Within r2SCAN, CrSbO₄ (space group I4₁md) is found to have a theoretical Eg of 1.10 eV.
Hf₂Zr₂N₃ (space group C2/m) was studied in isotropic Eliashberg theory in r²SCAN, where its superconducting transition temperature from isotropic Eliashberg theory equals 2.0 K.
Mg2Ge3O8 (space group C2/m) was studied in r2SCAN, where its V/N equals 10.4 Å³/atom.
a (0001)-oriented 2H-LiNbS₂ surface was studied in r2SCAN, where its valence band maximum below the vacuum level equals 2.07 eV.
Li2MnCrO4 (space group C2/m) was studied in r2SCAN, where its shear modulus G equals 68 GPa and its E-modulus equals 170 GPa.
Hf₅VSi₄ (space group P4/m) was studied in r2SCAN, where its magnetic moment per atom equals 0.00 μ_B/atom.
Ca₂Hf₇O₁₆ (space group R3̄) (window: 120 400) was studied in r2SCAN (remark: with a line 94% as strong at 297 cm⁻¹), where its position of the strongest Raman peak between 120 and 400 cm⁻¹ equals 283 cm-1.
NiO (space group Fm3̄m) was studied in r2SCAN, where its mass density equals 6.88 g/cm³, its E_hull (compound itself excluded from the hull) equals -60 meV per atom and its atomization energy per atom equals 4.91 eV/atom. When NiO (Fm-3m) is measured, the density is 6.7 g/cm³ (bunsenite) and the cohesive energy is 915 kJ/mol (heats of formation).
CrTi₂O₅ (space group P1̄) was studied in r²SCAN+U, where its thermal-conductivity-weighted median phonon mean free path Λ50 at room temperature (Boltzmann transport, r2SCAN with Hubbard U) equals 60.2 nm and its four-phonon contribution to the total scattering rate of heat-carrying phonons at room temperature (BTE, r2SCAN+U) equals 3.2 %.
Within HSE06, Y₂O₂(O₂) (space group C2/m) is found to have a magnetic moment per atom of 0.00 μ_B/atom.
Within HSEsol, In2SnTe (space group I-42d) is found to have a theoretical minimum vertical gap between the valence and conduction bands of 0.36 eV, a theoretical band gap including spin-orbit coupling of 0.15 eV, a mass density of 5.62 g/cm³ and an E_hull (compound itself excluded from the hull) of 22 meV per atom.
Within r2SCAN, Mn₅Ge (space group Cmmm) (remark: the magnetic order is undecided) is found to have a maximum local magnetic moment of 3.88 μB, a magnetic polarization J of 0.00 T and an absolute spin polarisation at the Fermi level of 0.00 %.
Pr₂CuFeO₆ (space group P2₁/c) was studied in Boltzmann equation in r²SCAN+U (remark: without scattering by spins), where its ratio of maximum to minimum directional lattice thermal conductivity at room temperature from the Boltzmann transport equation with r2SCAN+U equals 1.32, its r2SCAN+U BTE phonon thermal conductivity κph in the direction of poorest heat conduction at room temperature equals 4.41 W/mK and its average κ_lat (r2SCAN+U, 300 K) equals 5.17 W/mK.
Within PBEsol, TiCuSiAs (space group P4/nmm) is found to have a V/N of 14.2 Å³/atom.
Within r²SCAN, harmonic, Ag₂ZrTeO₆ (space group R3̄) (element: Zr) is found to have a lowest Γ-point optical phonon frequency (r2SCAN, negative if imaginary) of 74 cm-1, a highest optical phonon frequency at the Gamma point calculated with r2SCAN without LO/TO splitting of 820 cm-1, a softest cell-doubling zone-boundary phonon in r2SCAN (imaginary frequencies given as negative) of 66 cm-1, a softest unstable phonon frequency calculated with the r2SCAN functional (negative, or 0 if there is none) of 0 cm-1, a phonon cutoff frequency from r2SCAN of 820 cm-1 and a r2SCAN phonon frequency averaged over all modes of 313 cm-1.
Within r²SCAN+U, VMo₂O₆ (space group Pmn2₁) is found to have a V/N of 11.0 Å³/atom.
Within r²SCAN+rVV10, NaCu₂O₂ (space group Pnma) is found to have a magnetic moment per atom of 0.00 μ_B/atom.
Within G0W0 with spin-orbit coupling, KAlTe₂ (space group I4/mcm) is found to have a theoretical Eg of 2.93 eV.
The (301) surface of Li2BeSiS4 (space group I-4) was studied in r2SCAN, where its surface energy per unit area equals 0.61 J/m2.
Within r2SCAN, Ca₂ZrO₄ (space group Pbam) is found to have a percentage of the positive CTE contribution offset by negative-Grüneisen modes at room temperature (r2SCAN) of 0.00 % and a fully quasi-harmonic mean linear thermal expansivity at room temperature computed with r2SCAN of 10.9 10⁻⁶/K.
Zr₃In (space group P4/mmm) was studied in r²SCAN+rVV10, where its shear modulus G equals 40 GPa and its E-modulus equals 105 GPa.
Within r²SCAN, for one domain at 0 K, BaMnTeO₆ (space group P312) is found to have an absolute value of the piezoelectric charge constant d33 along the c axis of 0.0 pC/N.
Within r2SCAN, Ti₄NbC₄ (space group I4/m) is found to have a compression modulus of 222 GPa.
Within r²SCAN, with independent particles, PbNbO₃ (space group Imma) is found to have a k_film(248 nm) of 1.26 and a film refractive index at 248 nm of 3.23.
Within r2SCAN, ScRu4Ga3 (space group Pmmm) is found to have a mass density of 9.65 g/cm³, an E_hull (compound itself excluded from the hull) of 25 meV per atom, an atomization energy per atom of 5.14 eV/atom and a total DOS at the Fermi energy of 0.60 per eV per atom.
Sb2S3 (space group R-3m) was studied in HSE06+D3, where its magnetic moment per atom equals 0.00 μ_B/atom.
Within r²SCAN, with independent particles, GdFe₅Si₃ (space group P4/mmm) is found to have a k_film(193 nm) of 1.87, a film refractive index at 193 nm of 2.01 and a thickness giving an optical density (OD) of 3 at a wavelength of 193 nm of 57 nm.
Ba₃Sc₂O₇ (space group I4/mmm) was studied in r2SCAN (remark: the magnetic order is undecided), where its maximum local magnetic moment equals 0.38 μB, its magnetic polarization J equals 0.12 T, its absolute spin polarisation at the Fermi level equals 100 % and its energy of the lowest non-ferromagnetic order relative to the ferromagnetic state equals 3 meV per magnetic atom.
Within HSE06, hexagonal CdS is found to have a theoretical minimum vertical gap between the valence and conduction bands of 2.19 eV. As measured, it has a band gap of 2.42 eV.
NaAlF₄ (space group Cmcm) was studied in r2SCAN, where its shear modulus G equals 45 GPa and its E-modulus equals 112 GPa.
Sc₄Zn₃Ga (space group R3̄m) was studied in r2SCAN, where its width of the hyperbolic energy window equals 0.00 eV, its C* (CIE L*C*h) equals 3, its CIE L* equals 77, its CIELAB a* equals 1, its b* (yellowness/blueness) equals 3 and its lowest plasma energy Ep over electric-field directions equals 3.60 eV.
ordered ZnTe₀.₅S₀.₅ (space group I4̄2d) was studied in r2SCAN, where its mass density equals 5.09 g/cm³, its E_hull (compound itself excluded from the hull) equals 39 meV per atom and its atomization energy per atom equals 2.78 eV/atom.